{"formula": "LaYO4 (lanthanum yttrium oxide)", "sg": "Cm", "xc": "BLYP", "calculated lowest direct band-gap energy E_dir [eV]": 3.436}
{"formula": "InAl4Sb5", "sg": "I-4", "case": "on the lattice of GaAl4Sb5", "xc": "HSE06 hybrid DFT", "calculated lowest direct band-gap energy E_dir [eV]": 2.115}
{"formula": "Ag2ZrCl6 (silver zirconium chloride)", "sg": "R-3", "xc": "HSE06 hybrid DFT", "calculated lowest direct band-gap energy E_dir [eV]": 4.090}
{"formula": "In3GaSe3S", "sg": "Cm", "case": "+1.5% uniaxial strain along [001]", "xc": "HSE06+D3(BJ)", "calculated lowest direct band-gap energy E_dir [eV]": 1.239, "strain energy [meV/atom]": 1.299, "uniaxial normal stress (compression negative) [GPa]": 1.055}
{"formula": "chalcopyrite AgGaSe2", "sg": "I-42d", "case": "at 3 GPa", "expt.": "AgGaSe2 (chalcopyrite, I-42d) at ambient pressure: band gap = 1.8 eV (298 K, direct)", "xc": "HSE06 hybrid DFT", "calculated lowest direct band-gap energy E_dir [eV]": 1.520}
{"formula": "Bi4As2Se3", "sg": "P-3m1", "case": "-1% uniaxial strain along [1-100]", "xc": "optB86b-vdW", "calculated lowest direct band-gap energy E_dir [eV]": 0.432}
{"formula": "BaMg2O3 (barium magnesium oxide)", "sg": "Immm", "case": "+1.6% biaxial strain in the (100) plane, other dimensions held", "xc": "optB88-vdW", "calculated lowest direct band-gap energy E_dir [eV]": 3.305}
{"formula": "AgBiF4 (silver bismuth fluoride)", "sg": "I41/amd", "xc": "HSE12s", "calculated lowest direct band-gap energy E_dir [eV]": 5.471}
{"formula": "CsGaSe2", "sg": "C2/c", "case": "at 0.5 GPa", "xc": "HSE06 hybrid DFT", "calculated lowest direct band-gap energy E_dir [eV]": 3.636}
{"formula": "2H delafossite AgAlO2", "xc": "TASK", "calculated lowest direct band-gap energy E_dir [eV]": 3.502}
{"formula": "HgS (mercury sulfide)", "sg": "P63mc", "expt.": "HgS (α (cinnabar, hexagonal), P3121): band gap = 2.0 eV", "xc": "HSE06 hybrid DFT", "calculated lowest direct band-gap energy E_dir [eV]": 0.415}
{"formula": "K2NaH2F", "sg": "Cm", "case": "-1.2% biaxial strain in the (001) plane", "xc": "GW (G0W0 from r²SCAN)", "calculated lowest direct band-gap energy E_dir [eV]": 6.526}
{"formula": "beta-SrGeP2O8", "case": "+0.5% uniaxial strain along [010]", "xc": "HSE06 hybrid DFT", "calculated lowest direct band-gap energy E_dir [eV]": 6.606}
{"formula": "ordered In0.8Ga0.2N", "sg": "Immm", "expt.": "In0.8Ga0.2N (alloy, P63mc): band gap = 0.98 eV (film, 10 K, photoluminescence)", "xc": "HSE06 hybrid DFT", "calculated lowest direct band-gap energy E_dir [eV]": 1.054}
{"formula": "monoclinic WO3", "sg": "P21/c", "case": "+1% uniaxial strain along [010]", "expt.": "unstrained WO3 (P21/c): smallest direct gap = 3.5 eV (direct optical gap, photoelectrochemical)", "xc": "r²SCAN0+SOC", "remark": "doubtful: the cells may differ in a second way, such as a distortion that only some of them made, so their differences needn't come from the stated change", "calculated lowest direct band-gap energy E_dir [eV]": 3.872, "strain energy [meV/atom]": -1.684, "uniaxial normal stress (compression negative) [GPa]": -0.371}
{"formula": "MgCu2S2", "sg": "R-3m", "xc": "r2SCAN meta-GGA", "calculated lowest direct band-gap energy E_dir [eV]": 1.279}
{"formula": "RbNaOsO4", "sg": "I-4", "xc": "HSE06 hybrid DFT", "calculated lowest direct band-gap energy E_dir [eV]": 2.687}
{"formula": "MgCd2Zn2O5", "sg": "R3m", "case": "+1% biaxial strain in the (10-10) plane", "xc": "HISS", "calculated lowest direct band-gap energy E_dir [eV]": 2.583, "strain energy [meV/atom]": 1.552, "mean biaxial stress (tension positive) [GPa]": 1.878}
{"formula": "MgO (magnesium oxide)", "sg": "P42/mnm", "expt.": "MgO (Fm-3m): band gap = 7.8 eV (direct)", "xc": "HSE06 hybrid DFT", "calculated lowest direct band-gap energy E_dir [eV]": 5.129}
{"formula": "In3Al4As7 (indium aluminum arsenide)", "sg": "R3m", "xc": "HISS+SOC", "calculated lowest direct band-gap energy E_dir [eV]": 1.835, "reciprocal of the direction-averaged inverse hole effective mass [m_0]": 0.214}
{"formula": "Mg3Sn2Se5 (magnesium tin selenide)", "sg": "R-3m", "xc": "SOGGA", "calculated lowest direct band-gap energy E_dir [eV]": 0.531}
{"formula": "TiGeO4", "sg": "C2221", "xc": "B3LYP", "calculated lowest direct band-gap energy E_dir [eV]": 6.391}
{"formula": "CdZnSeTe", "sg": "I212121", "xc": "HSE06 hybrid DFT", "calculated lowest direct band-gap energy E_dir [eV]": 1.563}
{"formula": "wurtz-kesterite Ag2ZnSiS4", "expt.": "optical gap = 3.28 eV", "xc": "HSE06 hybrid DFT", "calculated lowest direct band-gap energy E_dir [eV]": 3.046}
{"formula": "InAl3P2As2", "sg": "Cmm2", "case": "on the lattice of InAl3P2Sb2", "xc": "HSE06 hybrid DFT", "calculated lowest direct band-gap energy E_dir [eV]": 1.662}
{"formula": "In2Si2S3O3", "sg": "P1", "case": "-1% uniaxial strain along [001]", "xc": "B3PW91", "calculated lowest direct band-gap energy E_dir [eV]": 3.244}
{"formula": "AlInWO6", "sg": "P312", "case": "+1% biaxial strain in the (10-10) plane", "xc": "r2SCAN meta-GGA", "calculated lowest direct band-gap energy E_dir [eV]": 2.907}
{"formula": "Pd3Nb2O8 (palladium niobium oxide)", "sg": "P-1", "case": "on the lattice of Cu3Nb2O8", "xc": "HSE06 hybrid DFT", "remark": "doubtful", "calculated lowest direct band-gap energy E_dir [eV]": 1.561}
{"formula": "SrAl2Si2O8", "sg": "P-3", "case": "on the lattice of BaAl2Si2O8", "xc": "r2SCAN meta-GGA", "calculated lowest direct band-gap energy E_dir [eV]": 5.402}
{"formula": "Sc3In3Al2N8", "sg": "P2/m", "case": "-3% uniaxial strain along [010]", "xc": "CAM-B3LYP", "calculated lowest direct band-gap energy E_dir [eV]": 6.345}
{"formula": "SbSeCl", "sg": "P3m1", "xc": "HSE06+D3(BJ)", "calculated lowest direct band-gap energy E_dir [eV]": 1.405}
{"formula": "BeCdSi2As4", "sg": "I-4", "case": "-2.25% uniaxial strain along [001], other dimensions held", "xc": "TPSSh", "calculated lowest direct band-gap energy E_dir [eV]": 1.755, "strain energy [meV/atom]": 4.047, "uniaxial normal stress (compression negative) [GPa]": -2.615}